Pb2SSe (Cm), arsenic incorporated on the sulfur sublattice (site 3 of 3), 11.1% As by HSE06 hybrid DFT -> computed maximum gap around the Fermi energy 0.624 eV, computed energy separation between the highest filled and lowest empty states 0.000 eV; vs experiment: undoped PbS0.5Se0.5 (alloy, Fm-3m): band gap 0.33 eV (300 K)